Zr3NbAl2C2 [P3m1], -1% biaxial strain in the (0001) plane; hybrid DFT (HSE06); density of states within about 0.2 eV of the Fermi level 0.217 states/eV per atom
orthorhombic CaZrO3 [Pnma], -0.8% uniaxial strain along [010]; PET-OMAD-S (machine-learned potential); volume 12.6 Å³/atom [lab value: unstrained CaZrO3 (Pnma): volume = 12.87 Å³/atom (diffraction)]
SnPd₄Sb [P4mm, #99]; DFT (PBEsol); density of states within about 0.2 eV of the Fermi level 0.472 states/eV per atom
AlN (aluminum nitride) [F-43m, #216], under an applied pressure of 6 GPa; GW (G0W0@HSE06); calculated smallest direct gap 6.783 eV [lab value: AlN (F-43m): smallest direct gap = 5.93 eV (film, spectroscopic ellipsometry)]
Mg2CuGaSe4 [I-4]; hybrid DFT (HSE06); calculated band gap 2.24 eV
ordered Cd₀.₅Hg₀.₅Se [Fd-3m, #227]; PET-OMAD-S (machine-learned potential); formation energy -0.28 eV/atom
SnZnY₂O₆ [C2/m, #12], under an applied pressure of 5 GPa; DFT (r2SCAN); calculated band gap 3.46 eV
BiLuO₄ [I4₁/amd, #141]; DFT (PBEsol) (remark: doubtful); hole mass (harmonic mean over directions) 1.181 m_e
SrNb₂O₆ (strontium metaniobate) [P-31m, #162]; SevenNet-l3i5+D3(BJ) (machine-learned potential); formation energy -2.77 eV/atom
FeCo2Sn [P4/mmm]; DFT (PBEsol); mean distance to the nearest neighbour 2.561 Å; lattice constant a 4.065 Å; lattice constant c 3.117 Å; mean distance from the Sn site to its 8 nearest neighbours 2.561 Å
MgBa₂SeO₆ [Fm-3m, #225], ε_biax = +2.4% in the (001) plane; DFT (r2SCAN); median energy of the optical transitions 9.783 eV; energy relative to the unstrained cell 7.797 meV/atom; mean in-plane stress, positive in tension 4.208 GPa
NiFe3O6 [Cmmm], -1.5% uniaxial strain along [001]; hybrid DFT (HSE06) (remark: doubtful: the k-mesh, or the interpolation on it, may be too coarse); magnetic moment 0.54 μB/atom
O3-ScNaO₂; r²SCAN+rVV10; calculated smallest direct gap 5.205 eV
Pd₃Tl₂Se₄ [Fmmm, #69]; DFT (r2SCAN) (remark: doubtful: the gap is so narrow that the bands may be crossed or inverted); calculated smallest direct gap 0.413 eV
BiScO₂ [R-3m, #166]; DFT (PBEsol); formation energy -2.45 eV/atom
V2Mo [P63/mmc]; SevenNet-0 (machine-learned potential); formation energy -0.04 eV/atom